DFT results

When CoPtRu₂Si₅ (space group #156) is calculated with LDA, the calculated band gap is 0.0 eV.

When NiSi (space group #59) (strained +5.4% in shear between [010] and [100]) is calculated with HSE, the mean density of states in a window of roughly ±0.2 eV centred on E_F is 0.191 states/eV per atom and the mean carrier speed at the Fermi energy is 7.985 10⁵ m/s.

We ran MACE-MPA-0 (machine-learned potential) on Zr₂ScRu₃ (space group #71) and found that its atomic volume is 18 Å³ per atom.

When HfZr₂C₂ (space group #71) is calculated with RPA@r²SCAN, the E_f is -0.8 eV/atom.

We ran HSE on Ba4Sr3MgGe4 (space group Pm) (+1.5% biaxial strain in the (001) plane) and found that its calculated smallest valence-to-conduction band gap at the same k-point is 0.555 eV, its E_strained − E_unstrained is 2.551 meV per atom and its ⟨σ_∥⟩ (tension positive) is 0.694 GPa.

When I (space group #139) (under an applied pressure of 6 GPa) is calculated with PBEsol+D3(BJ), the mean density of states in a window of roughly ±0.2 eV centred on E_F is 0.437 states/eV per atom and the mean carrier speed at the Fermi energy is 13.54 10⁵ m/s.

When LiPO2 (space group P21/m) is calculated with HSE06+D3, the ρ is 2.496 g/cc, the average distance from each atom to its closest neighbor is 1.659 angstrom, the a is 4.885 angstrom, the lattice constant b is 2.668 angstrom, the cell length c is 7.222 angstrom and the angle β between the conventional lattice vectors a and c is 98.80 deg.

When ordered Sc₀.₅In₀.₅N (space group #156) (-3.6% uniaxial strain parallel to [0001]) is calculated with GGA-PBEsol, the effective mass of electrons is 0.17 mₑ.

We ran GGA-PBEsol on La₂Co₂PbGe₃Si₂ (space group #8) and found that its atomic volume is 19 Å³ per atom.

When VAu₄ (space group #87) (up-up-down magnetic order) is calculated with vdW-DF2, the calculated band gap is 0.0 eV.

We ran r²SCAN+rVV10 on C12O12Ru4S4 (space group I-43m) (at 4.5 GPa) (remark: without LO-TO splitting) and found that its ω_max(Γ) is 2169 1/cm.

When TiSHCl (space group #160) (-1.6% (0001) biaxial strain) is calculated with TM, the effective mass of electrons is 1.39 mₑ.

When CaCuAuSn₂ (space group #8) is calculated with SOGGA (remark: doubtful: it includes the strain energy of another functional's geometry), the total-energy difference E − E(ordered P2/c) is -1.829 meV per atom.

We ran GGA-PBEsol on Ta2O5 (space group Pmmn) (+0.5% uniaxial strain along [100]) and found that its atomic volume is 14 Å³ per atom. As measured, unstrained Ta2O5 (Pmmm) has a volume of 12.73 Å³/atom (diffraction).

When Ti3N4 (space group Pnma) is calculated with HSE, the E_f is -1.5 eV/atom.

We ran HSE on WCo₇ (space group #225) (remark: doubtful) and found that its atomic volume is 12 Å³ per atom.